GaTi₈N₄ (I4/m), isolated Cu solute atom
functional: r2SCAN
E_sol(Cu): -0.03 eV
Cu solution enthalpy at saturation: -0.01 eV
volume change per Cu solute atom: -1.4 Å3
ΔH_sol(saturation) − ΔH_sol(elemental reference): 0.02 eV

FeTi₂O₅ (C2/c)
functional: r²SCAN+U
modulus of elasticity in shear: 68 GPa
E: 181 GPa

LiScNiSn (F-43m)
functional: a learned potential, on slabs that it relaxed and DFT didn't
weighted surface energy ⟨γ⟩ from the Wulff construction (slabs optimised with an ML potential, not with DFT): 1.526 J/m2
area fraction of the dominant facet family in the Wulff shape (MLIP-relaxed slabs, no DFT relaxation): 53 %
Wulff shape flatness (MLIP-relaxed slabs, no DFT relaxation): 1
Wulff shape elongation (MLIP-relaxed slabs, no DFT relaxation): 1
sphericity of the equilibrium crystal shape from slabs relaxed with a machine-learning potential rather than DFT: 0.98

Ag₂In₂Se₃S (C2), Beᵢ
functional: the study of a defect (r²SCAN+rVV10, against HSE06's band edges)
defect formation energy for a midgap Fermi level, minimized over the allowed atomic chemical potentials: 2.05 eV
interstitial E_f at E_F = E_g/2 (elemental chemical potential): 0.07 eV

Sr₁₄Nb₆O₂₉ (P1), treated as non-magnetic
functional: HSE06
computed minimum direct band gap: 5.23 eV
density: 5.14 g/cm³

Bi₄GeTe₆S (P-3m1)
functional: HSE06
computed minimum direct band gap: 0.76 eV

(10-11) Tl₃(CO₃)F surface (P6₃/m)
functional: r²SCAN+rVV10
semi-local DFT electron affinity (EA): 2.76 eV
ionization potential (semilocal DFT): 5.62 eV

Sr₂Zn₃Ge (Pmm2)
functional: r²SCAN+rVV10
V/N: 24.6 A^3/atom

Mg2Sn3O8 (P63mc), (0001) surface
functional: r2SCAN
remark: may be polar
surface energy: 0.95 J/m2

MgZr₄C₃ (R-3m)
functional: r2SCAN
modulus of elasticity in shear: 83 GPa
E: 203 GPa

(110) Heusler ScAu₂Al surface
functional: r²SCAN+rVV10
electron work function: 4.05 eV

HfFeAl (Cmcm)
functional: r2SCAN
largest local moment: 2.40 μB
saturation magnetisation μ_0M_s: 0.00 T
absolute value of the spin polarization at E_F: 0.00 %
magnetic energy difference ΔE = E_other − E_FM (lowest-energy other order): -12 meV per magnetic atom

Sr₂As₂S₅ (Pca2₁)
functional: HSE06
computed bandgap: 1.93 eV

Sb2AsTe (R-3m), (11-26) surface
functional: r²SCAN+rVV10
surface energy: 0.34 J/m2

K6MgO4 (P63mc)
functional: HSE06
computed minimum direct band gap: 3.09 eV
density: 2.60 g/cm³
energy above the convex hull of competing phases: -9 meV/atom

AgAsTeO₆ (P312)
functional: r2SCAN
V/N: 12.9 A^3/atom

CsNd2CuS4 (Cmcm), carriers: holes
functional: HSE06
remark: without spin-orbit coupling
HSE06 hole effective mass along the lightest direction: 1.20 m0
largest eigenvalue of the HSE06 hole effective mass tensor: 5.25 m0
assured DOS mass m_d* for holes from HSE06: 3.16 m0
hole Fermi surface complexity factor (HSE06): 1.9
assured hole Fermi surface complexity factor (HSE06): 1.9
smallest HSE06 direct gap between the top two valence bands near the band edge: 0.00 eV

wurtz-kesterite Li₂ZnSnS₄
functional: HSE06
V/N: 21.5 A^3/atom

La₃BiS₆ (R-3)
functional: r2SCAN
E_form: -1.96 eV per atom

Li₂Rh₂C (P4/mmm)
functional: r2SCAN
K_0: 124 GPa

Co14Ni (P42/mnm)
functional: r2SCAN
V/N: 10.9 A^3/atom

Cs₂Co₃S₄ (Ibam)
functional: r2SCAN
largest local moment: 2.26 μB
saturation magnetisation μ_0M_s: 0.00 T
magnetic energy difference ΔE = E_other − E_FM (lowest-energy other order): -152 meV per magnetic atom

CaCd2P2 (P-3m1)
functional: HSE06
computed minimum direct band gap: 1.60 eV
computed band gap including spin-orbit coupling: 1.58 eV
experimental value: band gap 1.58 eV (powder, photoluminescence)

TiCd8Sn4Ge3P16 (I-4)
functional: r²SCANh
computed band gap including spin-orbit coupling: 1.70 eV
density: 4.63 g/cm³
energy above the convex hull of competing phases: 43 meV/atom

PbNi(BO3)2 (R-3)
functional: r²SCAN+U+rVV10
V/N: 9.9 A^3/atom

ScNiAsO (P4/nmm)
functional: r2SCAN
E_form: -1.85 eV per atom

Cu₈Zn₃ (C2/m)
functional: r²SCAN+rVV10
computed bandgap: 0.00 eV

Mg₂TeO₅ (C2/c)
functional: HSE06
computed minimum direct band gap: 4.62 eV

GaV₃O₈ (Cm)
functional: r²SCAN+U
remark: the magnetic order is undecided
largest local moment: 0.86 μB
saturation magnetisation μ_0M_s: 0.17 T
magnetic energy difference ΔE = E_other − E_FM (lowest-energy other order): 1 meV per magnetic atom

Zn₂TaN₃ (Cmc2₁)
functional: derived from a search for surface states (r²SCAN)
semilocal E_g(surface)/E_g(bulk): 97 %

(023) Mg₃RhSn surface (Cmcm)
functional: PBEsol
surface energy: 1.04 J/m2

Ho3Co4Ga4 (Immm), (100) surface
functional: r2SCAN
surface energy: 1.39 J/m2